Computed values

| Formula | Space group | Case | Functional | Remark | Result | experimental value |
|---|---|---|---|---|---|---|
| Cr2HF | P-4m2, no. 115 | at 6 GPa | PBE | not the ground state | lattice constant a 2.669 Å; c-axis length 5.326 Å; density 5.427 g cm⁻³; average nearest-neighbor distance 1.784 Å; smallest first-neighbour distance of chromium 1.669 Å; longest Cr–X distance (X = first-shell neighbor) 1.669 Å | - |
| Hg3CdSe2Te2 | Pm, no. 6 | - | BLYP+D3 | - | theoretical band-gap energy 0.0 eV | - |
| Hg3Cd2ZnS3Te3 | Cm, no. 8 | - | LDA | - | ΔE_f -0.3 eV/atom | - |
| ordered Hf0.5Zr0.5O2 | P-4m2, no. 115 | biaxial ε_∥ = +1.5%, (001) plane | PBE | - | energy difference ΔE with respect to the unstrained lattice 8.660 meV per atom; average in-plane stress (tensile positive) 8.007 GPa | - |
| Al2ScInN4 | R-3m, no. 166 | - | PET-OMat-S (machine-learned potential) | - | bulk modulus K 203 GPa | - |
| InAlN2 | P3m1 | on the lattice of GaAlN2 | GW (G0W0@PBE) | - | theoretical band-gap energy 2.6 eV | Al0.5In0.5N (alloy, wurtzite, P63mc): optical gap 2.56 eV (film, sputtered on sapphire, degenerate n-type 10^20-10^21 cm-3, Burstein-Moss shifted) |
| AlPt | R-3m, no. 166 | - | PBEsol | - | electronic density of states near the Fermi level (within about 0.2 eV) 0.271 states/eV per atom; mean Fermi velocity ⟨v_F⟩ 9.673 10⁵ m/s; ΔE relative to P213 261.7 meV per atom | - |
| In3SbPAs | P3m1 | - | PBE | - | bulk modulus K 46 GPa | - |
| TaHfSr2O6 | P4/mcc, no. 124 | - | PBE | - | electronic density of states near the Fermi level (within about 0.4 eV) 0.229 states/eV per atom | - |
| ordered W0.75Mo0.25 | P2/m, no. 10 | - | r2SCAN | - | electronic density of states near the Fermi level (within about 0.2 eV) 0.437 states/eV per atom; mean Fermi velocity ⟨v_F⟩ 7.868 10⁵ m/s | - |
| HgSSe4 | Pmn2_1, no. 31 | - | rev-vdW-DF2 | doubtful: the gap is so narrow that the bands may be crossed or inverted | theoretical lowest direct bandgap 0.020 eV | - |
| LiNi2Sn | Fm-3m | on the lattice of MnNi2Sn | PBE | - | electronic density of states near the Fermi level (within about 0.2 eV) 0.656 states/eV per atom; mean Fermi velocity ⟨v_F⟩ 5.121 10⁵ m/s; modulus of rigidity (Hill average) 26.42 GPa; isotropic Young's modulus in the Voigt–Reuss–Hill (VRH) scheme 72.73 GPa; elastic stiffness constant C11 104.8 GPa; elastic stiffness constant C12 95.05 GPa | - |
| Ti2P4Te | P-6m2, no. 187 | - | PBE | - | volume 25 Å³/atom | - |
| CdIn2F4 | I4/mmm, no. 139 | - | HSE06 | - | theoretical lowest direct bandgap 3.576 eV | - |
| ordered AlP0.25As0.75 | P3m1, no. 156 | - | HSE06@PBE | - | theoretical lowest direct bandgap 2.453 eV | - |
| InSe | - | sheet | HSE06@PBE | - | theoretical band-gap energy 2.4 eV | - |
| ordered PdGe0.5Si0.5 | P2_1/m, no. 11 | - | PBEsol | - | electronic density of states near the Fermi level (within about 0.2 eV) 0.288 states/eV per atom | - |
| MgO | - | at 5 GPa | PBEsol | without LO-TO splitting | top zone-centre optical mode 421 cm⁻¹ | MgO (rocksalt, Fm-3m) at ambient pressure: highest zone-centre phonon 396.5 cm⁻¹ (single crystal, 295 K, infrared reflectance) |
| ZnCdMg2O4 | P3m1, no. 156 | - | PBEsol | - | lowest zone-centre optic mode frequency (negative when imaginary) 53.70 cm⁻¹ | - |
| rock-salt InN | - | biaxial ε_∥ = +1.6%, (001) plane | LDA+SOC | doubtful | electronic density of states near the Fermi level (within about 0.2 eV) 0.018 states/eV per atom | - |
| Sn4Ge5C | R3m, no. 160 | - | PET-MAD-S 1.6 (machine-learned potential) | - | volume 26 Å³/atom | - |
| Mo7Ag | C2/m | +2% biaxial strain in the (001) plane | PBE | - | electronic density of states near the Fermi level (within about 0.2 eV) 0.694 states/eV per atom | - |
| GeScInSe4 | I-4m2, no. 119 | +3% biaxial (001) strain at constant perpendicular cell length | LDA | - | theoretical band-gap energy 0.0 eV | - |
| MgMnO3 | R-3 | - | HSE06 | not the ground state | theoretical band-gap energy 3.8 eV | - |